First-principles data

Formula	Symmetry	System	experimental value	Functional	Volume [Å³/atom]
KBe₂BO₃F₂	R32, #155	-	volume 11.78 Å³/atom (diffraction)	PET-OMat-S (machine-learned potential)	12
Si2CGe	P-4m2	-2% biaxial strain in the (001) plane	-	PET-OMAD-S (machine-learned potential)	15
SrSi2	P-3m1	-	SrSi2 (P4132): volume 23.26 Å³/atom (diffraction)	PET-OMat-S (machine-learned potential)	24
Sr₂TiSnO₆	Fm3̄m, #225	+2% (001) biaxial strain	-	SevenNet-l3i5 (machine-learned potential)	13
antiperovskite Y₃InC	-	-	-	revPBE	24
Al₃B₅As₈	Pm, #6	-	-	PBE+D3(BJ)	16
WO₃	P4/nmm, #129	-	volume 13.83 Å³/atom (diffraction)	PBEsol	14
TaSiC2	R3m	-	-	r2SCAN	12
berthierite (FeSb₂S₄)	Pnma, #62	-	volume 21.77 Å³/atom (diffraction)	PBEsol	19
51R-SiC	-	-	volume 10.34 Å³/atom (51-layer polytype, diffraction)	PBEsol	10
MgGeO₃	C2/c, #15	-	volume 10.88 Å³/atom (293 K, diffraction)	PBE	12
NiCu₂Al₃	Fmm2, #42	-	-	PBE	15